{"compound": "AgAlS2", "space_group": "#156", "system": "(11-20) surface, 5.2 Å thick", "method": "DFT (PBE)", "ionization energy [eV]": 5.53}
{"compound": "cubic KBH4", "space_group": "#216", "system": "(110) surface, 9.5 Å thick", "method": "DFT (PBE)", "ionization energy [eV]": 6.52}
{"compound": "Sb2Se3", "space_group": "Pnma", "system": "sheet, 1 layer", "method": "DFT (LDA)", "ionization energy [eV]": 5.41, "experiment": "Sb2Se3 (orthorhombic, Pbnm setting, Pnma): ionisation energy 5.13 eV ((100) face, XPS valence band edge and secondary electron cut-off)"}
{"compound": "ordered Hg0.5Zn0.5S", "space_group": "#156", "system": "(11-20) surface, 7.9 Å thick", "method": "DFT (PBEsol)", "ionization energy [eV]": 5.94}
{"compound": "rock-salt NaCl", "system": "(001) surface, 11.2 Å thick", "method": "DFT (PBEsol)", "ionization energy [eV]": 6.71, "experiment": "NaCl (Fm-3m): ionisation energy 8.54 eV (photoelectric threshold)"}
{"compound": "AlTaO4", "space_group": "#12", "system": "(001) surface, 18.6 Å thick", "method": "PBE0@PBE", "ionization energy [eV]": 8.54}
{"compound": "B1 RbF", "system": "(001) surface, 8.6 Å thick", "method": "HSE06@PBE", "ionization energy [eV]": 7.46}
{"compound": "ordered Ga0.75Al0.25Sb", "space_group": "#8", "system": "(010) surface, 8.7 Å thick", "method": "PBE+D4", "ionization energy [eV]": 4.57}
{"compound": "CrBr2Cl", "system": "freestanding sheet", "method": "DFT (PBE)", "ionization energy [eV]": 6.30}
{"compound": "NbN", "space_group": "I41md", "system": "(110) surface, 17.5 Å film", "method": "r²SCAN+D3(BJ)-ATM", "ionization energy [eV]": 2.85}
{"compound": "In2AlAsSb2", "space_group": "P3m1", "system": "(11-20) surface, 6.7 Å film", "method": "DFT (r2SCAN)", "ionization energy [eV]": 5.09}
{"compound": "BiSbSe2Te", "space_group": "R3m", "system": "sheet, 1 layer", "method": "PBE+D3", "ionization energy [eV]": 5.58}
{"compound": "beta-Ga2O3", "system": "(001) surface, 17.1 Å thick", "method": "DFT (PBE)", "ionization energy [eV]": 6.78}
{"compound": "In2GaP2As", "space_group": "#44", "system": "(010) surface, 8.3 Å thick", "method": "PBE+D3(BJ)", "ionization energy [eV]": 5.03}
{"compound": "MgPbSSe", "space_group": "#160", "system": "(11-20) surface, 6.1 Å thick", "method": "HSE06@PBE", "ionization energy [eV]": 5.00}
{"compound": "Sc5AlN6", "space_group": "#12", "system": "(100) surface, 13.4 Å thick", "method": "DFT (PBE)", "ionization energy [eV]": 3.35}